Calculated properties

| Formula | Space group | System | measured | Method | Remark | Volume per atom [Å^3/atom] |
|---|---|---|---|---|---|---|
| AgSnGe<sub>2</sub>Te<sub>4</sub> | P2/m | - | - | DFT-r2SCAN | - | 27.2 |
| CuBS<sub>2</sub> | P2<sub>1</sub> | +1.5% uniaxial deformation along [001] | - | DFT-HSE06 | - | 16.3 |
| Ir<sub>5</sub>Pd | P4/mmm | - | - | DFT (LDA) | - | 14.0 |
| Hf<sub>2</sub>ZrS<sub>5</sub>Se | P3m1 | - | - | PET-OMAD-S+D3(BJ) (machine-learned potential) | - | 20.7 |
| HfFeIr<sub>2</sub>Co<sub>2</sub>Ga<sub>2</sub> | P-4m2 | - | - | DFT (LDA) | - | 13.0 |
| K<sub>2</sub>NaZnF<sub>6</sub> | I4/m | - | - | PET-MAD-S 1.6 (machine-learned potential) | doubtful | 13.9 |
| alpha-lead monoxide | P4/nmm | - | volume 19.88 Å³/atom (300 K, diffraction) | rVV10 | - | 19.3 |
| CTe<sub>2</sub> (carbon ditelluride) | P4<sub>2</sub>/mnm | under 3 GPa | - | rev-vdW-DF2 | - | 29.1 |
| VCrB<sub>2</sub> | Amm2 | ε<sub>biax</sub> = +0.75% in the (001) plane | - | PET-OMAD-S (machine-learned potential) | - | 8.6 |
| BaTl<sub>2</sub>Se<sub>2</sub>O<sub>8</sub> | R-3m | - | - | HISS+SOC | - | 17.3 |
| FeIr<sub>4</sub> | C2/m | ε<sub>biax</sub> = -2% in the (001) plane | - | PET-OMat-S (machine-learned potential) | - | 13.5 |
| Nb<sub>3</sub>VO<sub>10</sub> | P1 | ε<sub>biax</sub> = -1.6% in the (001) plane | - | DFT-PBEsol | - | 11.2 |
| ScKSnS<sub>4</sub> | Imma | - | - | PET-OMat-S (machine-learned potential) | - | 26.5 |
| ZrAu<sub>4</sub> | I4/m | ε<sub>biax</sub> = +2% in the (001) plane | - | HSEsol+SOC | - | 17.4 |
| InBiSe<sub>2</sub> | R3m | +1% uniaxial deformation along [1-100] | - | DFT (LDA) | - | 27.5 |
| Li<sub>4</sub>Ta<sub>3</sub>NbO<sub>12</sub> | Im-3m | - | - | SevenNet-0 (machine-learned potential) | - | 12.5 |